crystal  symmetry  system  functional  remark  result  experiment
Ra₂LuSbO₆  Fm3̄m  -  SOGGA  doubtful: it includes the strain energy of another functional's geometry  formation energy from the elements -2.69 eV atom⁻¹  -
VAgAl₂(110) surface  P4/mmm  7.8 Å slab  HSE12s  -  work function Φ 4.39 eV  -
Pt3Si  Pnma  Sb substituting for Si, 1 in 8  DFT-HSE06  -  DOS within ~0.4 eV of E_F 0.226 states/eV per atom  -
ScNi₂Au  P4/mmm  neutral scandium antisite on the nickel site (Sc_Ni), cell size N_atoms = 32  vdW-DF  doubtful  DOS within ~0.4 eV of E_F 0.356 states/eV per atom  -
CoNi₂Cu(112̄0) surface  R3̄m  4.9 Å slab  DFT-PBEsol  -  calculated bandgap energy 0.00 eV  -
Ti₆AuGa₅  Immm  tantalum atom occupying a titanium lattice site (Ta_Ti) (next to 2 Au, 6 Ga and 4 Ti), 1 of 18 replaced  DFT-HSE06  doubtful: it includes the strain energy of another functional's geometry  energy of substitution 0.42 eV  -
Sc6MnAs2  P-62m  -  r2SCAN+rVV10  -  DOS within ~0.4 eV of E_F 0.765 states/eV per atom  -
RuO2  Pa-3  -  MACE-MPA-0 (machine-learned potential)  -  cell volume per atom 10.0 Å3/atom  RuO2 (P42/mnm): volume 10.45 Å³/atom (diffraction)
B-V₂O₅  -  nitrogen atom occupying an oxygen lattice site (N_O) (site 1 of 3), 5% N substitution  DFT-r2SCAN  -  cell spin magnetic moment 1 μB; largest local spin magnetic moment μ_spin 0.706 μB  -
Sn4Ge2S3Te3  Pm  -  r2SCAN+SOC  -  calculated energy gap between occupied and unoccupied states 0.159 eV  -
Hf₂Zr₃C₂N₃(110) surface  I4/mmm  9.2 Å slab  HSEsol  -  DOS within ~0.2 eV of E_F 0.163 states/eV per atom  -
CdSn₅O₆  Pm  2D sheet, 1-layer slab  rev-vdW-DF2  doubtful  electron affinity (EA) 3.52 eV  -
RhSnPb  Ima2  -  OFR2  doubtful: it includes the strain energy of another functional's geometry  mixing energy relative to RhSn₂ and RhPb₂ in the I4/mcm structure 18.07 meV per atom  -
BaCaIr₂N₂  P4̄m2  neutral iridium monovacancy (V_Ir), cell size N_atoms = 24  DFT-r2SCAN  -  DOS within ~0.4 eV of E_F 0.249 states/eV per atom  -
Ca₂HfPt₄Ga₃  P4̄m2  neutral hafnium antisite on the platinum site (Hf_Pt) (site 1 of 3), 30-site supercell, all Δμ = 0 relative to the elemental phases  r2SCAN+SOC  doubtful: it includes the strain energy of another functional's geometry  defect formation enthalpy ΔH_f 1.71 eV  -
HfTi2VSe8  P2/m  sheet, 1 layer  rVV10  -  cleaving energy 0.44 J/m2  -